DFT results

With DFT-r2SCAN, we obtain for raspite (PWO) (P2_1/c) (remark: without LO-TO splitting) an ω_max(Γ) of 889 1/cm. As measured, it has a highest zone-centre phonon of 870 cm⁻¹ (Raman spectroscopy).
With DFT-r2SCAN, we obtain for HfGe2O6 (P4_2/mnm) (remark: without LO-TO splitting) an ω_max(Γ) of 853 1/cm.